Calculations on Ti2VFe4Al [#123] with DFT (r2SCAN) yield a cell volume per atom of 12.0 A^3/atom.
With DFT (r2SCAN), we obtain for SrAgAu4 [#216] a heat of formation of -0.44 eV per atom.
Calculations on KHCl2 [I4/mcm] with r²SCAN+rVV10 yield a cell volume per atom of 22.6 A^3/atom.
With r²SCAN's bands fitted to HSE06's (with spin-orbit coupling), we obtain for tetragonal PbTiO3 [#99] (temperature: 300, bands: hse06, carriers: holes, doping: 19) a bandgap of the input band structure (HSE06 with SOC) of 3.19 eV.
Calculations on HfGeS [P4/nmm] with r²SCAN+rVV10 yield a width of the energy window where the principal components of Re ε differ in sign of 0.56 eV, a C* value in CIELAB colour space of 1, a CIE 1976 lightness (L*) of 72, a CIELAB a* of 0.00, a b* (yellowness/blueness) of -1 and a plasma energy (minimum over polarisation directions) of 1.11 eV.
With DFT (r2SCAN), we obtain for Y2ZnN2S [#160] a net magnetization of 0.00 μ_B/atom.
With r²SCAN with spin-orbit coupling, we obtain for RhSbTe [P213] a r²SCAN band gap including spin–orbit coupling of 0.51 eV.
With DFT (r2SCAN), we obtain for Mg2Au2Al [#107] a width of the energy window where the principal components of Re ε differ in sign of 0.00 eV, a C* value in CIELAB colour space of 2, a CIE 1976 lightness (L*) of 90, a CIELAB a* of 2, a b* (yellowness/blueness) of -1 and a plasma energy (minimum over polarisation directions) of 5.68 eV.
With DFT (r2SCAN), we obtain for SrMg2Pd3 [#191] a cell volume per atom of 19.9 A^3/atom.
Calculations on Dy3Pt4Ga4 [#71] with a learned potential, Reuss's bound at 300 K, on a structure that the potential relaxed and DFT didn't yield a KR (300 K, MLIP) of 125.1 GPa.
Calculations on orthorhombic SiP2 [#62] with hybrid DFT (HSE06) yield a calculated smallest direct band-gap energy Eg,dir of 2.10 eV. In the lab, SiP2 (Pnma) shows a smallest direct gap of 2.26 eV (orthorhombic layered, polarisation-resolved reflectance contrast).
With DFT (r2SCAN), we obtain for CeZr2N4 [#166] a density of 6.79 g cm⁻³, an energy relative to competing phases of 41 meV/atom and a cohesive energy per atom of 6.65 eV per atom.